First-principles data

Measurements on CsPbBr3 (Pnma) find a hole mass of 0.24 m_e (single crystal, angle-resolved photoelectron spectroscopy). CsPbBr3 (space group Cmcm) was studied in r2SCAN+rVV10, averaged at 300 K, where its mean hole mass equals 0.62 mₑ.
Within r2SCAN, averaged at 300 K, scheelite-type calcium molybdate is found to have a mean hole mass of 3.10 mₑ.